Computed values

Q: What does GGA-PBE give for Sn8AuPt (space group C222) (remark: doubtful)?
A: The D(E) averaged from about 0.2 eV below to about 0.2 eV above E_F is 0.441 states/eV per atom.

Q: What does GGA-PBE give for a free-standing 2D crystal of vanadium ditelluride (cell parameters taken from TaTe2) (remark: without LO-TO splitting)?
A: The top zone-centre optical mode is 265 cm⁻¹.

Q: What does r²SCAN give for HfTaNb2N4 (space group P3m1) (P3m1 order with 10% unlike pairs) (remark: doubtful: the average over energy may be far from the value at the Fermi level itself, and can even change the other way)?
A: The D(E) averaged from about 0.4 eV below to about 0.4 eV above E_F is 0.228 states/eV per atom.

Q: What does PET-MAD-S 1.6+D3(BJ) (machine-learned potential) give for Mo4S6SeTe (space group Pm)?
A: The ΔE_f is -0.91 eV/atom.

Q: What does DFT-LDA give for MoHfTi2C4 (space group C2/m) (-1.2% [010] uniaxial strain)?
A: The atomic volume is 10.3 Å^3/atom.

Q: What does PET-OMat-S (machine-learned potential) give for MoW3SSe7 (space group P3m1) (remark: doubtful: it includes the strain energy of another functional's geometry)?
A: The ΔE_f is -0.59 eV/atom.

Q: What does SCAN give for Hg4SSe2Te (space group Amm2) (remark: doubtful: it includes the strain energy of another functional's geometry)?
A: The ΔE_f is -0.19 eV/atom.

Task: estimate the DFT-LDA result for PdMgTe4 (space group P2_1/c).
Answer: D(E) averaged from about 0.4 eV below to about 0.4 eV above E_F 0.465 states/eV per atom

Task: estimate the PW91 result for GeHf2C2Sn (space group P3m1) (remark: doubtful: it includes the strain energy of another functional's geometry).
Answer: ΔE_f 0.14 eV/atom

Task: estimate the rVV10 result for MnBN2 (space group P-6m2) (remark: without LO-TO splitting).
Answer: top zone-centre optical mode 1094 cm⁻¹

Q: What does LAK give for TiHf5N6 (space group C2/m)?
A: The D(E) averaged from about 0.4 eV below to about 0.4 eV above E_F is 0.318 states/eV per atom.

Task: estimate the optB88-vdW result for Ge7C (space group C2/m) (remark: doubtful: it includes the strain energy of another functional's geometry).
Answer: ΔE_f 0.30 eV/atom

Task: estimate the GGA-PBE result for lithium metasilicate (space group Cmc2_1).
Answer: orientationally averaged effective hole mass (harmonic average) 2.453 m_0

Q: What does revPBE give for D022 Pd3V (biaxially strained by +1.2% in the (001) plane)?
A: The magnetization M is 0.20 μ_B/atom.

Task: estimate the DFT-LDA result for NbTiN2 (space group C2/m) (+1.6% [100] uniaxial strain).
Answer: atomic volume 9.8 Å^3/atom

Q: What does GGA-PBEsol give for NbTa3Se16I2 (space group F222) (-1% [001] uniaxial strain)?
A: The E_strain is 0.413 meV per atom and the uniaxial tensile stress (negative in compression) is -0.469 GPa.

Task: estimate the PBE+D3(BJ) result for Pt2V2SSe7 (space group P3m1).
Answer: ΔE_f -0.50 eV/atom

Q: What does GGA-PBE give for Sn2Cd3Mg3O8 (space group Pmm2) (cell parameters taken from Mg3Cd3Zn2O8)?
A: The calculated band gap is 0.00 eV.

Q: What does GGA-PBE give for NbHfSi4 (space group F222)?
A: The crystal density is 6.889 g cm⁻³, the average nearest-neighbor distance is 2.595 Å, the a-axis lattice constant is 4.951 Å, the cell length b is 8.514 Å, the length of lattice vector c is 8.778 Å and the mean Nb-site bond distance (CN = 10) is 2.770 Å.

Q: What does DFT-LDA give for rock-salt lead telluride (biaxially strained by -1.5% in the (110) plane, cell otherwise fixed) (remark: doubtful)?
A: The average ε_∞ is 29.88 and the direction-averaged n(0) is 5.466.
Measurements on unstrained PbTe (Fm-3m) find a refractive index of 5.5 (infrared, over 3.5-40 um). Measurements on unstrained PbTe (cubic, Fm-3m) find an electronic permittivity of 33.

Task: estimate the vdW-DF-cx result for CrSr3N3 (space group P6_3/m).
Answer: atomic volume 19.0 Å^3/atom

Q: What does GGA-PBEsol give for β-SrSi2 (space group I41/amd) (+2.4% uniaxial strain along [001])?
A: The atomic volume is 22.3 Å^3/atom.
Experimentally, unstrained SrSi2 (I41/amd) has a volume of 22.63 Å³/atom (diffraction).

Q: What does LAK give for AlCoRhTi (space group Pmmm)?
A: The magnetization M is 0.25 μ_B/atom.

Task: estimate the GGA-PBE result for PdCoFe2 (space group P4/mmm).
Answer: D(E) averaged from about 0.2 eV below to about 0.2 eV above E_F 0.714 states/eV per atom, average Fermi velocity 3.439 10⁵ m/s, spin polarisation in the vicinity of the Fermi level -59.44 % and maximum spin magnetic moment on a single atom 2.792 Bohr magnetons